DFT (PBEsol) gives the Li-Rh-In compound LiRhIn2 in Fm-3m an E_form of -0.4 eV atom⁻¹.
Measurements on Bi2SeO5 (Aem2) find a = 11.425, b = 16.244, c = 5.487 Å (293 K, diffraction, on the paper's own axes). r2SCAN+D3(BJ) predicts that α-Bi2SeO5 in Aem2 (-3% biaxial strain in the (100) plane) has a lattice parameter a of 11.64 Å, a unit-cell edge length b of 15.79 Å, a length of lattice vector c of 5.318 Å, a density of 7.840 g/cc, a mean nearest-neighbor separation of 1.926 Å and a min. O–1NN distance of 1.704 Å.
BLYP predicts that the hafnium zirconium niobium nitride HfZr4NbN6 in Cm ((001) biaxial strain, ε = +3%) has a cell volume per atom of 13 Å^3/atom.
DFT (PBEsol) predicts that the sodium cobalt gallium oxide Na2CoGaO4 in C2/m (uniaxially strained by +0.8% along [010]) (remark: without LO-TO splitting) has an ω_max(Γ) of 563 cm⁻¹.
GFN1-xTB (tight binding) predicts that epsilon-titanium monoxide has an electronic density of states near the Fermi level (within about 0.2 eV) of 0.560 states/eV per atom and a structural energy difference relative to the C2/m form of 65.27 meV atom⁻¹.
DFT (PBE) gives NaZnP in P4/nmm a computed VBM–CBM gap of 1.0 eV.
r2SCAN+D3(BJ) predicts that In3N2P in P3m1 has an electronic density of states near the Fermi level (within about 0.4 eV) of 0.084 states/eV per atom.
Experimentally, SiC (4H, P63mc) has a band gap of 3.2 eV (indirect). DFT (LDA) gives silicon carbide in R-3m a computed VBM–CBM gap of 0.3 eV.